{"compound": "HgWO4", "space_group": "C2/c", "method": "r2SCANh", "V/N [Å³ per atom]": 13.6, "experimental value": "volume = 13.47 Å³/atom (295 K, diffraction)"}
{"compound": "BaPt2", "space_group": "P6/mmm, no. 191", "method": "GGA-PBE", "V/N [Å³ per atom]": 26.4}
{"compound": "Mn6Ge11O28", "space_group": "P-1, no. 2", "method": "r2SCAN+U+rVV10", "heat of formation [eV per atom]": -1.94}
{"compound": "Ba2AlTaN4", "space_group": "I-4, no. 82", "method": "r²SCAN", "mass per unit volume [g/cm3]": 6.53, "crystal binding energy relative to isolated atoms [eV per atom]": 5.65}
{"compound": "RbLiBeCl4", "space_group": "I222", "method": "GGA-PBE", "heat of formation [eV per atom]": -1.78}
{"compound": "CsNaTiO3", "space_group": "Cmcm, no. 63", "method": "HSE06", "calculated VBM–CBM gap [eV]": 5.24}
{"compound": "LiScPtSn", "space_group": "F-43m, no. 216", "method": "GGA-PBE", "heat of formation [eV per atom]": -0.92}
{"compound": "SrCa2Bi2", "space_group": "P-3m1", "method": "an optimally tuned hybrid (PBE-based)", "tuned fraction of short-range exact exchange [%]": 35.1, "Wannier function spread (tuning orbital) [Å²]": 4.25}
{"compound": "Mg2FeRh5B2", "space_group": "P4/mbm, no. 127", "method": "r²SCAN", "V/N [Å³ per atom]": 12.6}
{"compound": "CoRhGe2", "space_group": "P2_1/m, no. 11", "method": "r²SCAN", "net spin moment [μB per atom]": 0.00}
{"compound": "BaFe2HgAs2", "space_group": "P4mm, no. 99", "method": "r²SCAN", "heat of formation [eV per atom]": -0.52}
{"compound": "Mg(OH)F", "space_group": "Pnma, no. 62", "method": "GGA-PBE", "net spin moment [μB per atom]": 0.00}
{"compound": "Ni2FeTaO6", "space_group": "R3, no. 146", "method": "r2SCAN+rVV10", "net spin moment [μB per atom]": 0.00}
{"compound": "LaRuSn2", "space_group": "Cmcm, no. 63", "method": "GGA-PBE", "V/N [Å³ per atom]": 23.8}
{"compound": "Ba2NiTaO6", "space_group": "R-3m, no. 166", "method": "r2SCAN+U", "remark": "the magnetic order is undecided", "maximum local magnetic moment [μB]": 1.73, "magnetization [T]": 0.08, "energy advantage of parallel spin alignment over the best alternative arrangement [meV per magnetic atom]": 0.0}
{"compound": "RbCu2VS4", "space_group": "Ama2, no. 40", "method": "r2SCAN with spin-orbit coupling", "r2SCAN Rashba coefficient αR at the CBM [eV Å]": 0.02, "valley splitting at the valence band maximum (r2SCAN) [meV]": 0.000}